According to rSCAN, lithium gallium sulfide (LiGaS2) in P-4m2 has an average electron effective mass of 0.26 mₑ.

According to AM05, GaAlNAs in P2221 (-2% biaxial strain parallel to (010)) has a calculated bandgap energy of 0.0 eV.

At the HSE06+D3(BJ) level, Sn4Se3S3 in P2/m shows a cell volume per atom of 23 Å3/atom.

At the r2SCAN level, indium gallium oxide (InGaO3) in Pcca shows a static εr of 22.

According to HSE06+D3, YHBrI in P63mc (at 3 gigapascals) has a lowest zone-centre optic mode frequency (negative when imaginary) of 25.07 cm-1.

At the vdW-DF2 level, B1 YSb shows a cell volume per atom of 32 Å3/atom. Experimentally, it has a volume of 29.28 Å³/atom (diffraction).

At the N12 level, platinum selenide (Pt3Se2) in R32 shows a cell volume per atom of 19 Å3/atom.

According to HSE06, elpasolite-type Cs2KAgF6 (remark: doubtful: the cells may be in different spin or electronic states, so their differences needn't come from the stated change; without LO-TO splitting) has an ω_max(Γ) of 476 cm-1.

According to PET-OMat-S (machine-learned potential), Cd5NiO6 in C2/m (remark: without LO-TO splitting) has an ω_max(Γ) of 443 cm-1.

According to PET-OMat-S (machine-learned potential), TiRhBi intermetallic in F-43m has a cell volume per atom of 21 Å3/atom.

According to SCAN, SiZr2TiO8 in Cmm2 has a direction-averaged hole mass mh (harmonic mean) of 2.332 mₑ.

At the MACE-MPA-0 (machine-learned potential) level, Ba4O3 in P-43m (+2.4% biaxial strain in the (111) plane) (remark: without LO-TO splitting) shows an ω_max(Γ) of 289 cm-1.

According to HSE06, SrRuO3 in I4/mcm (+1% uniaxial strain along [001]) has a calculated bandgap energy of 0.0 eV. Experiment gives unstrained SrRuO3 (phase not stated) a band gap of 0 eV (metallic, no gap).

At the PBEsol level, indium aluminum antimonide (In2Al3Sb5) in I-4m2 shows a transverse sound velocity vt of the polycrystalline aggregate of 2.276 km s⁻¹ and an elastic-constant Debye temperature TD of 239.5 K.

At the r2SCAN level, MgZrIrIn intermetallic in F-43m shows an average electron effective mass of 1.06 mₑ.

According to r²SCAN+D3(BJ), titanium tin selenide (TiSnSe4) in C2/m (+2.4% biaxial strain parallel to (100)) (remark: without LO-TO splitting) has an ω_max(Γ) of 270 cm-1.

At the PBEsol level, wurtzite ZnSe in P63mc (+0.5% uniaxial strain along [11-20]) (remark: doubtful) shows a mean high-frequency relative permittivity of 7.247 and a directionally averaged long-wavelength refractive index of 2.692. In experiments on unstrained ZnSe (F-43m), the refractive index is 2.42 (mid-infrared). In experiments on unstrained ZnSe (phase not stated), the electronic permittivity is 5.9 (optical dielectric constant).

At the HSE06 level, Sr2PtCu in R3m shows a calculated bandgap energy of 0.0 eV.

According to evGW@r²SCAN, scandium indium nitride (Sc3InN4) in Pm-3m (at 3 gigapascals) has a calculated bandgap energy of 1.2 eV.

At the HSE06 level, Ti3InGa2 intermetallic in P4/mmm (remark: doubtful: it includes the strain energy of another functional's geometry) shows a formation energy of -0.4 eV per atom.

According to r2SCAN, Cd4Al3GaAs4O4 in P1 has a lowest zone-centre optic mode frequency (negative when imaginary) of 53.45 cm-1.

According to HSE06, RbCdTlCl6 in P312 has a formation energy of -1.3 eV per atom.

At the HSEsol+SOC level, Sr3GeO in Imma shows a cell volume per atom of 25 Å3/atom. Measurements on Sr3GeO (Pnma) find a volume of 25.73 Å³/atom (diffraction).

At the r²SCANh level, strontium calcium oxide (SrCaO2) in R-3m (-4.5% biaxial strain parallel to (11-20)) shows a calculated bandgap energy of 4.5 eV.

At the r2SCAN level, Ti3N in R-3c shows an a-axis lattice constant of 5.132 angstrom, a lattice parameter c of 14.48 angstrom, a density of 4.754 g/cm3 and a mean nearest-neighbor separation of 2.067 angstrom.

According to PBEsol, lanthanum indium selenide (LaInSe2) in R3m has a bulk elastic modulus of 36 GPa.

At the PBEsol level, LuInS2 in P63/mmc (remark: without LO-TO splitting) shows an ω_max(Γ) of 282 cm-1.

According to r2SCAN, zinc thallium tin antimonide (ZnTl2SnSb4) in I-42m has a mean density of states in a window of roughly ±0.2 eV centred on EF of 0.039 states/eV per atom.

According to HSE06+D3(BJ), zinc bismuth iodide (ZnBiI) in Cmcm has a calculated bandgap energy of 0.5 eV.

At the PBEsol level, tetragonal BaTiO3 shows a cell volume per atom of 13 Å3/atom. In the lab, it shows a volume of 12.81 Å³/atom (298 K, diffraction).

At the HSE06 level, Rb2PbF2Cl2 in I4/mmm (remark: without LO-TO splitting) shows an ω_max(Γ) of 189 cm-1.

At the evGW@r²SCAN level, Ca5Se4Te in Immm shows a calculated direct gap Eg,dir of 3.920 eV.